Simulation summary

Compound, Space group, Case, Functional, Remark, Result, observed
In₅P₄Sb, I4̄, -, RPBE, -, hole mass (harmonic mean over directions) 0.122 m_e, -
GePb, P6₃mc, +1.5% equibiaxial strain in (112̄0), DFT-r2SCAN, -, volume 32.5 Å³ per atom, -
CaO₂, I4/mmm, -, PBE+D4, -, electron effective mass 1.37 electron masses, -
Ba2SrTi3O9, Cmmm, -2% biaxial strain in the (001) plane, MACE-MPA-0 (machine-learned potential), -, volume 12.5 Å³ per atom, -
HfZrSe2Te2, -, sheet, WC, -, work function 5.06 eV, -
Cl₄IRb₅, P4/mmm, -, PET-MAD-S 1.6 (machine-learned potential), without LO-TO splitting, highest zone-center phonon 167 cm⁻¹, -
AlBN₂, P3m1, "under biaxial strain of -3.6% in the (0001) plane, other dimensions fixed", DFT (LDA), -, computed smallest direct gap 5.046 eV, -
IrCoNiSi6, I4mm, -, DFT-PBE, -, formation energy -0.45 eV per atom, -
PtS₈SnZr₂, C2/m, -, DFT-PBE, -, lattice constant a 12.65 Å; lattice constant b 7.162 Å; lattice constant c 7.498 Å; density 4.479 g/cm³; mean distance to the nearest neighbour 2.483 Å, -
BaN₂Si, P6̄m2, same cell size and shape as PbSiN₂, DFT-PBEsol, -, computed band gap 0.00 eV, "unstrained BaN2Si (Cmce): band gap = 4.1 eV (powder, diffuse reflectance)"
HfN₂W, P6̄m2, -, DFT-PBE, -, bulk modulus 294 GPa, -
Mg4HfSiO8, C2/m, -, SCAN, -, computed band gap 3.99 eV, -
KO₆TaTi₂, P4mm, under an applied pressure of 10 GPa, DFT-r2SCAN, not the ground state, density of states within about 0.2 eV of the Fermi level 0.149 states/eV per atom; spin polarisation near the Fermi level 65.53 %; largest spin moment on one atom 1.192 μB, -
G-phase Al₁₆Co₇Zr₆, -, -, DFT-PBEsol, -, density of states within about 0.4 eV of the Fermi level 0.720 states/eV per atom, -
S₅Se₃Sn₄, R3m, -, DFT (LDA), -, lattice constant a 7.357 Å; lattice constant c 18.19 Å; density 5.095 g/cm³; mean distance to the nearest neighbour 2.592 Å; shortest distance from S to its first shell of neighbours 2.559 Å; longest distance from S to its first shell of neighbours 2.579 Å, -
ZrTaC2, P-3m1, -, WC, -, computed band gap 0.00 eV, -